First-principles data

stannite SnCdCu2Se4 (I-42m), -3.6% biaxial strain in the (100) plane / CHGNet 0.3.0 (machine-learned potential) / min. optical phonon freq. at Γ (imag. as negative): 27.46 cm^-1
Cd2HgZnSe4 (Cm) / PBEsol (remark: without LO-TO splitting) / top zone-centre optical mode: 208 cm^-1
intermetallic Cu2In3 (P-3m1), on the lattice of Ni2In3 / r2SCAN / average distance from each atom to its closest neighbor: 2.625 Å / mean Cu-site bond distance (CN = 11): 2.772 Å
zirconium tin sulfide (Zr2SnS6) (C2/m) / TASK / electron effective mass m*: 0.63 m_0
CdNa2GeSe4 (I-42m) / PET-OMat-S (machine-learned potential) / c44: 5.75 GPa / νH: 0.338 / polycrystalline longitudinal sound velocity: 2.723 km s⁻¹ / vt (polycrystal): 1.348 km s⁻¹ / Debye temperature derived from elastic moduli: 153.6 K
vanadium indium nitride (V2InN) (P6_3/mmc) / PBEsol / bulk resistivity at room temperature: 33.2 μΩ cm
intermetallic CaIn3 (Pm-3m) / PBEsol / ħω_p (directional average): 7.266 eV / direction-averaged ρλ: 9.986 10⁻¹⁶ Ω m² / νH: 0.256 / polycrystalline longitudinal sound velocity: 3.469 km s⁻¹ / vt (polycrystal): 1.986 km s⁻¹ / Debye temperature derived from elastic moduli: 225.0 K
barium palladium oxide (Ba2PdO3) (Immm) / HISS / calculated electronic band gap: 2.71 eV
Zn2Cd2MgPbSe6 (Cm) / PET-OMat-S (machine-learned potential) / E_form: -0.69 eV atom⁻¹
GdLuCo2Si2 (Imma) / HSE06 / density of states within about 0.4 eV of the Fermi energy: 0.316 states/eV per atom / degree of spin polarisation around EF: 21.89 % / largest atomic spin magnetic moment: 7.204 Bohr magnetons
AgAlSeTe (Cc) / PBEsol (remark: doubtful) / static dielectric constant κ: 10.4
intermetallic TaNb2W3 (Amm2) / HSE06 / min. optical phonon freq. at Γ (imag. as negative): 149.1 cm^-1
Hf2Mg2AsP3 (Pm), at 3 GPa / PBEsol / density of states within about 0.2 eV of the Fermi energy: 0.184 states/eV per atom
Lu2AsPO8 (I-4m2) / r2SCAN / direction-averaged hole mass mh (harmonic mean): 3.904 m_0 / G_VRH: 72.02 GPa / VRH Young's modulus: 187.4 GPa / largest normal-mode wavenumber at the simulation cell's Brillouin-zone center: 1035 cm^-1 / excess enthalpy over a mechanical mixture of I41/amd LuPO4 and I41/amd LuAsO4: 6.686 meV/atom / νH: 0.301
ZnCN2 (I-42d), -0.5% uniaxial strain along [110] / r2SCAN / lattice parameter a: 8.765 Å / cell length c: 5.422 Å / D_calc: 3.362 g/cm³ / average distance from each atom to its closest neighbor: 1.411 Å / shortest bond length from N to its first coordination sphere: 1.223 Å / distance from nitrogen to the furthest atom in its first coordination sphere: 1.224 Å [measured: unstrained ZnCN2 (I-42d): a = 8.805, c = 5.433 Å (293 K, diffraction)]
indium scandium molybdenum oxide (InScMo2O8) (P-3m1), on the lattice of InAlMo2O8 / PBEsol / min. optical phonon freq. at Γ (imag. as negative): -95.94 cm^-1 / mean high-frequency relative permittivity: 4.262 / long-wavelength index of refraction (isotropic average): 2.064 / birefringence n∥ − n⊥ relative to the optic axis: -0.108
Ba2CN2Br2 (C2/m), -1.5% biaxial strain in the (001) plane, other dimensions held / PBEsol / strain energy: 3.515 meV/atom / average in-plane stress (tensile positive): -1.507 GPa
Mg2CdTeSe2 (Cc) / PBEsol+D3 (remark: doubtful: it includes the strain energy of another functional's geometry) / excess enthalpy over a mechanical mixture of Cc Mg2CdTe3 and Cc Mg2CdSe3: 13.15 meV/atom
Ir5In (P-62m) / OFR2 / atomic volume: 15.1 Å3/atom
intermetallic SrCaLi2Sn2 (P-3m1) / HSE06 (remark: without LO-TO splitting) / top zone-centre optical mode: 340 cm^-1
AlGaAsSb (P3m1), at 2 GPa / r2SCAN (remark: doubtful: the pseudopotential, basis or grid may have caused an error) / min. optical phonon freq. at Γ (imag. as negative): 56.62 cm^-1
SiH3Br (Cmc2_1) / MACE-MPA-0+D3(BJ) (machine-learned potential) / min. optical phonon freq. at Γ (imag. as negative): 58.66 cm^-1
intermetallic HfNi4 (I4/m) / r2SCAN / density of states within about 0.2 eV of the Fermi energy: 1.069 states/eV per atom
O3-CoNaO2 (R-3m) / PBEsol / c33: 228.3 GPa / c44: 76.66 GPa / νH: 0.246 / polycrystalline longitudinal sound velocity: 7.366 km s⁻¹ / vt (polycrystal): 4.274 km s⁻¹ / Debye temperature derived from elastic moduli: 672.1 K